Simulation summary

crystal & space group & case & method & remark & result & expt. \\
\hline
Sb$_{4}$S$_{3}$Te$_{3}$ & - & atomically thin sheet & PBE+D3(BJ) & doubtful & E$_{vac}$ − E$_{CBM}$ 5.01 eV & - \\
Pb$_{2}$HfTiO$_{6}$ & P4/mmm & - & revTPSS & - & m$_{h}$* (harmonic average over directions) 0.403 mₑ & - \\
In4Al2P5Sb & Pm & -1.5% uniaxial strain along [001] & PET-OMAD-S (machine-learned potential) & - & elastic strain energy 1.744 meV per atom; tension-positive uniaxial stress -1.487 GPa & - \\
PdNi$_{2}$Si$_{3}$ & P4mm & -1% uniaxial deformation along [100] & DFT (LDA) & - & lattice parameter c 14.35 Å; calculated density 7.075 g cm⁻³; nearest-neighbor distance averaged over all atoms 2.315 Å; shortest Pd–neighbor distance in the first coordination shell 2.401 Å; maximum distance from Pd to its first-shell neighbors 2.760 Å; ⟨ε$_{⊥}$⟩ 0.483 % & - \\
8H-ZnS & P63mc & +4.5% uniaxial strain along [0001] & DFT-PBE & - & elastic strain energy 14.12 meV per atom; tension-positive uniaxial stress 4.982 GPa & - \\
SiO2 & Pna21 & +3% biaxial strain in the (001) plane & Vashishta (force field) & - & elastic strain energy 4.215 meV per atom; mean in-plane stress σ$_{∥}$ (positive = tensile) 1.475 GPa & - \\
CdZn$_{2}$Te$_{3}$ & P3m1 & - & DFT-PBE & without LO-TO splitting & highest Γ-point phonon frequency 176 cm⁻¹ & - \\
Li$_{3}$SrGaTe$_{4}$ & P$\bar{4}$3m & - & DFT-PBE & - & length of lattice vector a 6.611 Å; calculated density 3.957 g cm⁻³; nearest-neighbor distance averaged over all atoms 2.802 Å & - \\
LaFeO$_{3}$ (lanthanum ferrite) & Pm$\bar{3}$m & - & DFT-PBEsol & - & average DOS within approximately ±0.2 eV of the Fermi level 0.479 states/eV per atom; spin polarization P close to the Fermi level -64.29 %; largest local magnetic moment (spin contribution) 2.423 Bohr magnetons & LaFeO3 (orthorhombic perovskite, Pnma): ordered moment 4.6 μB (for Fe) \\
InGa$_{2}$PAs$_{2}$ & Imm2 & (001)-plane biaxial strain: -3% & PET-OMAD-S+D3(BJ) (machine-learned potential) & - & elastic strain energy 12.66 meV per atom; mean in-plane stress σ$_{∥}$ (positive = tensile) -3.076 GPa & - \\
Mn (manganese) & Fmmm & - & DFT-PBE & - & average DOS within approximately ±0.4 eV of the Fermi level 1.630 states/eV per atom; largest local magnetic moment (spin contribution) 1.449 Bohr magnetons & Mn (γ): ordered moment 2.3 μB (for Mn, antiferromagnetic state) \\
GeBi$_{3}$SbS$_{7}$ & P3m1 & - & HSE03 & - & calculated band-gap energy 0.89 eV & - \\
RuCoB$_{2}$ & P2$_{1}$/m & - & revTPSS & - & average DOS within approximately ±0.2 eV of the Fermi level 0.849 states/eV per atom & - \\
InAl$_{3}$As$_{4}$ & Cm & under uniaxial strain of +2% in the [001] direction, other dimensions fixed & DFT-HSE06 & - & calculated band-gap energy 1.88 eV & - \\
Cs$_{2}$Ni$_{2}$Cl$_{3}$I$_{3}$ & Cm & NSP calculation & vdW-DF & - & total energy relative to the FM-initialised calculation 599.9 meV per Ni atom & - \\
MnP-type nickel monosilicide & Pnma & (010)-plane biaxial strain: -1% & DFT-PBEsol & - & maximum distance from Ni to its first-shell neighbors 2.658 Å; ε$_{⊥}$ (normal to the (010) plane) 1.189 % & - \\
GeSi$_{3}$ & Cm & - & GFN1-xTB (tight binding) & - & cell volume per atom 22.5 A^3/atom & - \\
Hg$_{2}$CdSeTe$_{2}$ & Imm2 & - & PET-OMat-S (machine-learned potential) & - & cell volume per atom 34.6 A^3/atom & - \\
Cr2SbFeO6 & R3 & - & PBE+U & - & length of lattice vector a 5.292 Å; lattice parameter c 14.12 Å & - \\
Ag$_{2}$S (silver sulphide) & Cmcm & - & DFT-PBE & - & calculated band-gap energy 1.05 eV & Ag2S (low-temperature monoclinic, P21/c): band gap 1.0 eV (298 K) \\
ScCu$_{2}$GaO$_{4}$ & P$\bar{3}$m1 & +1.6% uniaxial deformation along [0001] & MACE-MPA-0 (machine-learned potential) & - & elastic strain energy 2.793 meV per atom; tension-positive uniaxial stress 4.527 GPa & - \\
BaHfCr2O7 & Imma & - & DFT-r2SCAN & - & cell volume per atom 11.9 A^3/atom & - \\
TiSn$_{2}$S$_{6}$ & P$\bar{3}$m1 & (0001)-plane biaxial strain: -2.4% & DFT (LDA) & doubtful: the gap is so narrow that the bands may be inverted & m$_{h}$* (harmonic average over directions) 0.200 mₑ & - \\
Cu$_{2}$InAlO$_{4}$ & Imm2 & (100)-plane biaxial strain: +0.5% & DFT-PBE & doubtful & m$_{h}$* (harmonic average over directions) 3.315 mₑ & - \\